{"formula": "RbNbO3", "sg": "#99", "xc": "PET-OMAD-S (machine-learned potential)", "remark": "doubtful: the cells may differ in a second way, such as a distortion that only some of them made, so their differences needn't come from the stated change", "V/N [Å^3/atom]": 16.0, "lab value": "RbNbO3 (P-1): volume = 17.24 Å³/atom (diffraction)"}
{"formula": "MoNbS4", "sg": "#187", "xc": "r²SCAN+D3(BJ)", "V/N [Å^3/atom]": 18.6}